Benchmark for La2Ti2SiO9 (C2/m)

### Static dielectric constant
| source | value | notes |
|---|---|---|
| r2SCAN | 31.9 | calculated |
| lab | 28 | powder, microwave dielectric measurement at 5 GHz |

### Volume
| source | value | notes |
|---|---|---|
| SevenNet-l3i5+D3(BJ) (machine-learned potential) | 12.49 Å³/atom | calculated |
| MACE-MPA-0 (machine-learned potential) | 12.83 Å³/atom | calculated |
| PBEsol | 12.28 Å³/atom | calculated |
| HSE06 | 12.42 Å³/atom | calculated |
| HISS | 12.3 Å³/atom | calculated |
| r2SCAN+D3(BJ)-ATM | 12.39 Å³/atom | calculated |
| BEEF-vdW | 12.94 Å³/atom | calculated |
| r2SCAN | 12.48 Å³/atom | calculated |
| lab | 12.42 Å³/atom | diffraction |